DFT results

With DFT (PBEsol), we obtain for Al3NiW2 in R-3m (remark: without LO-TO splitting) a highest optical phonon frequency at Γ of 602 cm^-1. Experiment gives CuInO2 (R-3m) a highest zone-centre phonon of 678 cm⁻¹ (3-layer polytype, powder, Raman). Calculations on delafossite CuInO2 in R-3m with PET-MAD-S 1.6 (machine-learned potential) (remark: without LO-TO splitting) yield a highest optical phonon frequency at Γ of 660 cm^-1. As measured, IRb (Fm-3m) has a highest zone-centre phonon of 76 cm⁻¹ (film, far-infrared transmission). Calculations on rock-salt IRb in Fm-3m with PET-OMAD-S (machine-learned potential) (remark: without LO-TO splitting) yield a highest optical phonon frequency at Γ of 69 cm^-1. Calculations on Cl6Cu2InTl in R-3 with vdW-DF-cx (remark: without LO-TO splitting) yield a highest optical phonon frequency at Γ of 265 cm^-1. With optB88-vdW, we obtain for Hf2PtTe6 in P-3m1 (remark: without LO-TO splitting) a highest optical phonon frequency at Γ of 185 cm^-1. Calculations on Ni5Tl in Cmmm with PET-OMat-S (machine-learned potential) (remark: without LO-TO splitting) yield a highest optical phonon frequency at Γ of 246 cm^-1. With DFT (r2SCAN), we obtain for BaO6Ta2 in P-31m (+3% equibiaxial strain in (11-20)) (remark: without LO-TO splitting) a highest optical phonon frequency at Γ of 765 cm^-1. Calculations on spinel CdIn2O4 (+1% strain applied along the [001] axis) with PET-OMat-S (machine-learned potential) (remark: without LO-TO splitting) yield a highest optical phonon frequency at Γ of 560 cm^-1. Calculations on L12 GeNi3 (+1.6% strain applied along the [111] axis) with PET-OMat-S (machine-learned potential) (remark: without LO-TO splitting) yield a highest optical phonon frequency at Γ of 288 cm^-1. Calculations on GaNi2Ta in P4/mmm with DFT (PBEsol) (remark: without LO-TO splitting) yield a highest optical phonon frequency at Γ of 238 cm^-1. In the lab, AgGaO2 (R-3m) shows a highest zone-centre phonon of 674 cm⁻¹ (3-layer polytype, powder, Raman). Calculations on delafossite AgGaO2 in R-3m with DFT (r2SCAN) (remark: without LO-TO splitting) yield a highest optical phonon frequency at Γ of 668 cm^-1. With hybrid DFT (HSE06), we obtain for HfLaP2 in R-3m (remark: without LO-TO splitting) a highest optical phonon frequency at Γ of 340 cm^-1.